DFT results

Formula	Space group	System	Functional	Remark	Result	observed
LaYGa2O6	P4/mmm	at p = 12 GPa	GW (G₀W₀@PBEsol)	-	computed Eg 4.55 eV	-
InGa3TeSe3	P3m1	shear strain of +3.6% between the [1-100] and [11-20] directions	PBE+D3(BJ)	doubtful: the gap is so narrow that the bands may be inverted	mh* (harmonic average over directions) 0.104 m0	-
RbLaOSe	Pmm2	-	GGA-PBEsol	-	incompressibility 28 GPa	-
BAs	P6_3/mmc	-1.5% biaxial strain parallel to (0001)	rev-vdW-DF2	-	volume per atom 17.7 Å³ per atom	unstrained BAs (F-43m): volume = 13.63 Å³/atom (diffraction)
Y2Zr2O7	Fd-3m	-2.4% biaxial strain in the (001) plane, other dimensions held	r²SCAN	-	computed Eg 3.22 eV	-
WTiV2O8	Pm	shear strain of +5.4% between the [010] and [001] directions	GGA-PBE	-	average distance from each atom to its closest neighbor 1.916 Å; shortest W nearest-neighbour distance 1.893 Å; maximum first-shell bond length around tungsten 2.022 Å	-
CaMgSi	Pnma	+2.4% uniaxial deformation along [001], cell otherwise fixed	GGA-PBE	-	lowest Γ-point phonon frequency excluding acoustic modes (imaginary reported as negative) 118.5 cm^-1	-
Si2CGe	R3m	+1.6% biaxial strain in the (0001) plane, other dimensions held	GGA-PBEsol	-	D(E) averaged from about 0.2 eV below to about 0.2 eV above EF 0.205 states/eV per atom	-
half-Heusler VFeSb	-	keeping the NbFeSb lattice	r²SCAN	doubtful; without LO-TO splitting	highest-frequency Γ mode without LO–TO splitting 228 cm^-1	-
Li2TeO4	Cmcm	-	GGA-PBEsol	doubtful	mh* (harmonic average over directions) 2.427 m0	-
CuSbI4	P2/m	-	GW (G₀W₀@LDA)	-	computed Eg^dir 0.985 eV	-
Pt	Fm-3m	-	GGA-PBEsol	-	incompressibility 290 GPa	bulk modulus = 276 GPa (fcc)
AlB2N2As	Cm	-	rVV10	-	lowest Γ-point phonon frequency excluding acoustic modes (imaginary reported as negative) -76.93 cm^-1	-
AgGaSeTe	R3m	-	r²SCAN+D3(BJ)	-	heat of formation -0.05 eV per atom	-
VTaC2	P-6	-1.2% biaxial strain parallel to (11-20)	GGA-PBE	doubtful: the average over energy may be far from the value at the Fermi level itself, and can even change the other way	D(E) averaged from about 0.4 eV below to about 0.4 eV above EF 0.547 states/eV per atom	-
Ti5SnN6	C2/m	+1.5% biaxial strain parallel to (001)	GGA-PBE	-	cell parameter a 16.10 Å; lattice constant b 3.096 Å; lattice constant c 5.355 Å; mass density 5.864 g/cm³; average distance from each atom to its closest neighbor 2.145 Å; shortest Ti nearest-neighbour distance 2.100 Å	-